Zr$_{8}$RhPd$_{3}$ (No. 123)
functional: DFT-r2SCAN
lattice constant a: 3.320 Å
lattice constant c: 21.61 Å

MgBi$_{2}$O$_{6}$ (No. 136), substitutional Mo impurity at the Mg site, 1 of 4 replaced
functional: DFT (LDA)
remark: doubtful: it includes the strain energy of another functional's geometry
substitution energy: -0.53 eV

Cd$_{2}$OSe (No. 122)
functional: HISS
calculated smallest direct gap: 1.341 eV

Al$_{5}$N$_{4}$P (No. 44)
functional: DFT-r2SCAN
volume: 11.9 Å³/atom

WOI$_{3}$ (No. 136), neutral Cu in an interstitial position, periodic cell with 40 atoms
functional: DFT-r2SCAN
remark: doubtful: the run may have ended in a false, metastable or unconverged electronic or spin state
spin polarisation near the Fermi level: 22.40 %
net spin moment of the cell: 4.891 μB

Ca$_{6}$O$_{5}$F (No. 12), (010)-oriented surface, 5.1 Å thick film
functional: AM05
density of states within about 0.2 eV of the Fermi level: 0.155 states/eV per atom

Mg$_{14}$GaSn (No. 38), neutral vacant Mg site (site 7 of 7), periodic cell with 32 atoms
functional: DFT-HSE06
density of states within about 0.4 eV of the Fermi level: 0.332 states/eV per atom

MnNiF$_{6}$ (No. 148), (11$\bar{2}$0)-oriented surface, 4.9 Å thick film
functional: DFT-HSE06
calculated band gap: 2.24 eV

Ti$_{3}$AgS$_{6}$ (No. 163), neutral Ag-on-Ti antisite (site 1 of 2), periodic cell with 40 atoms
functional: DFT-r2SCAN
density of states within about 0.4 eV of the Fermi level: 0.456 states/eV per atom

YBiO$_{3}$ (No. 161), substitutional Br impurity at the O site, dopant: Br, 8.33%
functional: PBE0
calculated widest gap near the Fermi level: 2.412 eV
calculated gap between filled and empty levels: 0.000 eV
experiment: YBiO3 (defective fluorite-type cubic, Fm-3m): smallest direct gap = 3.6 eV (film, spectroscopic ellipsometry and optical transmission)

Ni$_{5}$SiSe$_{2}$ (No. 139)
functional: rev-vdW-DF2
volume: 14.1 Å³/atom

HgGeF$_{6}$ (No. 148), substitutional O impurity at the F site, 1 of 24 replaced
functional: PBEsol+D3
net spin moment of the cell: 1 μB
largest spin moment on one atom: 0.530 μB

Na$_{2}$Fe$_{2}$OSe$_{2}$ (No. 139), (100)-oriented surface, 6.0 Å thick film
functional: DFT-r2SCAN
work function: 3.48 eV

YSc$_{2}$AlN$_{4}$ (No. 65), neutral vacant Al site, periodic cell with 32 atoms
functional: DFT-r2SCAN
mean outward shift of the defect site's first shell of neighbours: 0.221 Å
largest shift of a host atom: 0.292 Å

CaNi$_{4}$O$_{8}$ (No. 166), substitutional Cl impurity at the O site (site 1 of 2), 1 of 16 replaced
functional: DFT-HSE06
calculated widest gap near the Fermi level: 1.161 eV
calculated gap between filled and empty levels: 1.161 eV
net spin moment of the cell: 5 μB
largest spin moment on one atom: 1.698 μB

Y$_{4}$Os$_{2}$Ni$_{2}$SiGe$_{7}$ (No. 8)
functional: DFT-HSE06
energy of mixing from Y2OsNiGe4 and Y2OsNiSi4 in the Amm2 structure: -11.30 meV/atom

Cs3SO4F (P-43m), Se substituting for F, 1 in 4
functional: DFT-PBEsol
net spin moment of the cell: 1 μB

HfTi$_{3}$P$_{2}$ (No. 107)
functional: DFT-PBEsol
density of states within about 0.2 eV of the Fermi level: 0.544 states/eV per atom
shear modulus (Hill average): 90.43 GPa
Young's modulus (Hill average): 229.7 GPa
elastic constant C11: 242.3 GPa
elastic constant C12: 143.2 GPa
elastic constant C13: 98.59 GPa

Ta$_{4}$InC$_{2}$P (No. 187), substitutional Hf impurity at the Ta site (site 1 of 2), 1 of 16 replaced
functional: DFT-PBEsol
substitution energy: -0.80 eV

Fr$_{3}$K$_{2}$AgSb$_{2}$ (No. 166)
functional: DFT-r2SCAN
volume: 43.3 Å³/atom

ZrTiMoIr (No. 216), neutral H in an interstitial position, periodic cell with 32 atoms
functional: MS-B86bl
density of states within about 0.4 eV of the Fermi level: 0.692 states/eV per atom

4H-Ag, (11$\bar{2}$0)-oriented surface, 7.2 Å thick film
functional: SCAN+rVV10
remark: doubtful: it includes the strain energy of another functional's geometry
surface energy: 1.28 J/m2
experiment: Ag (Fm-3m): mean surface energy = 1.14 J/m²

L10 VRh, substitutional Zr impurity at the vanadium site, 1 of 16 replaced
functional: DFT (LDA)
density of states within about 0.4 eV of the Fermi level: 1.093 states/eV per atom

Au$_{2}$GaTe$_{3}$ (No. 9), substitutional I impurity at the Te site (site 3 of 3), 1 of 18 replaced
functional: mBEEF
remark: doubtful: it includes the strain energy of another functional's geometry
substitution energy: 0.12 eV